According to r2SCAN meta-GGA, NaSrInF<sub>6</sub> (sodium strontium indium fluoride) in P312 (at 2.5 GPa) has an average volume per atom of 15.2 Å³ per atom.
Experiment gives unstrained MoTe2 (P63/mmc) a smallest direct gap of 1.06 eV (spectroscopic ellipsometry). According to HSE06 hybrid DFT, 3R-MoTe<sub>2</sub> (+3% biaxial strain in the (0001) plane) has a calculated smallest valence-to-conduction band gap at the same k-point of 1.202 eV.